Simulation summary

Task: estimate the r2SCAN+rVV10 result for Al2 Pt4 Sc1 Ti1 [#123] (using the ScTiNi<sub>4</sub>Al<sub>2</sub> cell parameters).
Answer: density of states within about 0.2 eV of the Fermi level 0.516 states/eV per atom

Q: What does r2SCAN+D3(BJ) give for B1 Ga3 N2 P2 [#156]?
A: The density of states within about 0.2 eV of the Fermi level is 0.046 states/eV per atom.

Q: What does DFT (r2SCAN) give for In1 O1 Sn3 [#221]?
A: The density of states within about 0.2 eV of the Fermi level is 0.388 states/eV per atom.

Q: What does DFT (PBEsol) give for Ag1 Ca1 La1 Zn1 [#99]?
A: The density of states within about 0.2 eV of the Fermi level is 0.802 states/eV per atom, the shear modulus (Hill average) is 21.43 GPa, the Young's modulus (Hill average) is 55.43 GPa, the elastic constant C11 is 58.10 GPa, the elastic constant C12 is 37.01 GPa and the elastic constant C13 is 36.06 GPa.

Q: What does OFR2 give for Ca1 La1 S2 [#166]?
A: The density of states within about 0.2 eV of the Fermi level is 0.395 states/eV per atom and the mean Fermi velocity is 5.489 10⁵ m/s.

Q: What does DFT (r2SCAN) give for Cu5 Ni1 Pt2 [#139] (-2% (100) biaxial strain) (remark: doubtful: the average over energy may be far from the value at the Fermi level itself, and can even change the other way)?
A: The density of states within about 0.2 eV of the Fermi level is 0.679 states/eV per atom.

Q: What does WC give for L10 NiFe [#123]?
A: The density of states within about 0.2 eV of the Fermi level is 0.652 states/eV per atom, the mean Fermi velocity is 4.429 10⁵ m/s, the spin polarisation near the Fermi level is -42.30 % and the largest spin moment on one atom is 2.638 μB.
As measured, NiFe (alloy, Fm-3m) has an ordered moment of 2.6 μB (for Fe, neutron diffuse scattering).

Q: What does WC give for Cu1 Ni1 Si2 Zr1 [#119]?
A: The density of states within about 0.2 eV of the Fermi level is 0.279 states/eV per atom.

Q: What does DFT (r2SCAN) give for Al2 Zn1 Zr1 [#123]?
A: The density of states within about 0.2 eV of the Fermi level is 0.230 states/eV per atom and the mean Fermi velocity is 8.814 10⁵ m/s.

Task: estimate the optPBE-vdW result for Nb2VRh [P4/mmm].
Answer: density of states within about 0.2 eV of the Fermi level 0.912 states/eV per atom and mean Fermi velocity 2.827 10⁵ m/s

Task: estimate the DFT (r2SCAN) result for Au4 Pd3 [#139] (remark: doubtful).
Answer: density of states within about 0.2 eV of the Fermi level 0.567 states/eV per atom

Task: estimate the TM result for Cu1 Sn1 [#191].
Answer: density of states within about 0.2 eV of the Fermi level 0.388 states/eV per atom

Q: What does r2SCAN-L give for YPdZn4 [R3m]?
A: The density of states within about 0.2 eV of the Fermi level is 0.538 states/eV per atom.

Task: estimate the DFT (LDA) result for Ga1 Y3 Zn2 [#123].
Answer: density of states within about 0.2 eV of the Fermi level 0.908 states/eV per atom

Q: What does hybrid DFT (HSE06) give for C3 Ta2 W2 [#12]?
A: The density of states within about 0.2 eV of the Fermi level is 0.244 states/eV per atom, the shear modulus (Hill average) is 178.5 GPa, the Young's modulus (Hill average) is 453.6 GPa, the Poisson's ratio (Hill average) is 0.271, the longitudinal speed of sound in a polycrystal is 6.029 km/s and the transverse speed of sound in a polycrystal is 3.381 km/s.

Q: What does DFT (r2SCAN) give for Au2In [I4/mmm]?
A: The density of states within about 0.2 eV of the Fermi level is 0.311 states/eV per atom, the mean Fermi velocity is 12.01 10⁵ m/s, the shear modulus (Hill average) is 12.94 GPa, the Young's modulus (Hill average) is 37.21 GPa, the elastic constant C11 is 101.4 GPa and the elastic constant C12 is 80.27 GPa.

Q: What does DFT (PBEsol) give for Co3 Rh1 Zn4 [#123] (using the RhPt<sub>3</sub>Zn<sub>4</sub> cell parameters)?
A: The density of states within about 0.2 eV of the Fermi level is 1.489 states/eV per atom, the spin polarisation near the Fermi level is -81.12 % and the largest spin moment on one atom is 1.208 μB.

Q: What does rev-vdW-DF2 give for Y4AsSbBi2 [P2/m] (on the lattice of Sc4AsSbBi2)?
A: The density of states within about 0.2 eV of the Fermi level is 0.158 states/eV per atom.

Task: estimate the r2SCAN+SOC result for Mg2YAg3 [P4/mmm].
Answer: density of states within about 0.2 eV of the Fermi level 0.458 states/eV per atom

Q: What does MS2 give for Nb1 Ta1 V4 [#216] (remark: doubtful: the average over energy may be far from the value at the Fermi level itself, and can even change the other way)?
A: The density of states within about 0.2 eV of the Fermi level is 1.518 states/eV per atom.

Q: What does r2SCAN+SOC give for F3 Rb1 Ta1 [#221] (-2.25% (001) biaxial strain)?
A: The density of states within about 0.2 eV of the Fermi level is 0.936 states/eV per atom and the mean in-plane stress, positive in tension is -3.689 GPa.

Task: estimate the SCAN result for La1 P1 Rh1 [#194] (remark: doubtful: the average over energy may be far from the value at the Fermi level itself, and can even change the other way).
Answer: density of states within about 0.2 eV of the Fermi level 0.811 states/eV per atom

Task: estimate the r2SCAN+rVV10 result for Ga1 Mn1 Rh2 [#225] (under uniaxial strain of -1.5% in the [001] direction).
Answer: density of states within about 0.2 eV of the Fermi level 0.575 states/eV per atom, mean Fermi velocity 3.124 10⁵ m/s, spin polarisation near the Fermi level 65.33 %, largest spin moment on one atom 3.805 μB, energy relative to the unstrained cell 1.859 meV/atom and uniaxial stress, positive in tension -3.045 GPa

Task: estimate the DFT (r2SCAN) result for Ga1 Mg1 Pd2 [#225].
Answer: density of states within about 0.2 eV of the Fermi level 0.376 states/eV per atom, mean Fermi velocity 9.075 10⁵ m/s, shear modulus (Hill average) 32.68 GPa, Young's modulus (Hill average) 90.83 GPa, elastic constant C11 149.3 GPa and elastic constant C12 131.4 GPa